C7H12Cl6N6O6 (C2): theory against experiment

Volume
- calculated, r2SCAN+D4: 11.58 Å³/atom
- calculated, PET-OMat-S+D3(BJ) (machine-learned potential): 12.03 Å³/atom
- calculated, r2SCAN+rVV10: 11.53 Å³/atom
- calculated, HSE06+D3(BJ): 12.03 Å³/atom
- calculated, rVV10: 11.74 Å³/atom
- calculated, vdW-DF-cx: 11.24 Å³/atom
- calculated, r2SCAN+D3(BJ): 11.71 Å³/atom
- experiment: 12.30 Å³/atom (295 K, diffraction)